Computed values

- Au₂PbP₂ in Cmcm, No. 63: PBE a-axis lattice constant 3.317 Å, b-axis length 11.53 Å, unit-cell edge length c 11.33 Å, ρ_calc 10.16 g/cm³, mean nearest-neighbour distance 2.424 Å, shortest interatomic distance 2.234 Å; vs experiment: a = 3.236, b = 11.371, c = 11.218 Å (diffraction, on the paper's own axes)
- Mn₂Fe₃ in Fmmm, No. 69: PBEsol cell volume per atom 10.7 Å^3/atom
- alpha-cristobalite SiO2 in P41212, neutral Si vacancy, 24-atom cell, O-rich: MACE-MPA-0 (machine-learned potential) formation energy E_f 7.04 eV
- zinc-blende CdTe in F-43m, (110) surface, 13.9 Å film: r²SCAN+D4 EA 3.75 eV; vs experiment: CdTe (zinc blende, F-43m): electron affinity = 4.28 eV (300 K)
- antimony sulfide iodide (SbSI) in Pnma, No. 62, neutral Li interstitial, 24 atoms per supercell: PBE+D3(BJ) max. displacement of host atoms 0.223 Å
- Ti2InC in P63/mmc, neutral C vacancy, 32-atom cell, from the pure elements: PBE (remark: doubtful: it includes the strain energy of another functional's geometry) formation energy E_f 3.29 eV
- δ-TiH2 in Fm-3m, neutral C interstitial, 48-atom cell, Ti-rich: r²SCAN formation energy E_f 1.91 eV
- Rh2SiGe in Pmc21, (010) surface, 6.4 Å film: PBEsol mean nearest-neighbour distance 2.318 Å, film thickness measured between the outermost atomic centers 5.321 Å, shortest interatomic distance 2.251 Å
- WGeSi in Cm, No. 8, substitutional Ga impurity at the Ge site (site 2 of 5), 1 in every 15 substituted: PBE DOS within ~0.4 eV of EF 0.219 states/eV per atom
- Zr₂CSe in R-3m, No. 166, (11-20) surface, 6.9 Å slab: PBEsol workfunction 3.50 eV
- Hf6ZrMoN4 in Imm2: LDA (remark: doubtful: it includes the strain energy of another functional's geometry) excess enthalpy over a mechanical mixture of Amm2 Hf₃ZrN₂ and Amm2 Hf₃MoN₂ 5.290 meV per atom
- AlBNSb in R3m, neutral B vacancy, 28-atom cell: PBEsol DOS within ~0.4 eV of EF 0.128 states/eV per atom
- Ga₅PAs₄ in R3m, No. 160, (11-20) surface, 6.0 Å slab: LAK (remark: doubtful: it includes the strain energy of another functional's geometry) surface energy γ 0.77 J m-2
- 4H-zinc(II) sulfide, substitutional Ga impurity at the Zn site (site 2 of 2), 25% Ga doping: PBE a-axis lattice constant 3.895 Å, unit-cell edge length c 13.01 Å, avg. dopant–NN distance (4 neighbors) 2.497 Å, volume change per atom 6.130 %
- InGaAlAs₃ in P3m1, No. 156, neutral Al on the Ga site, 24 atoms per supercell: PBEsol mean outward NN displacement Δr around the defect 0.000 Å, max. displacement of host atoms 0.006 Å
- Sc₂AlInN₄ in Pmm2, No. 25: LDA ρ_calc 5.600 g/cm³, mean nearest-neighbour distance 2.152 Å, a-axis lattice constant 3.115 Å, b-axis length 4.436 Å, unit-cell edge length c 6.174 Å, mean bond length at the In site for 6-fold coordination 2.233 Å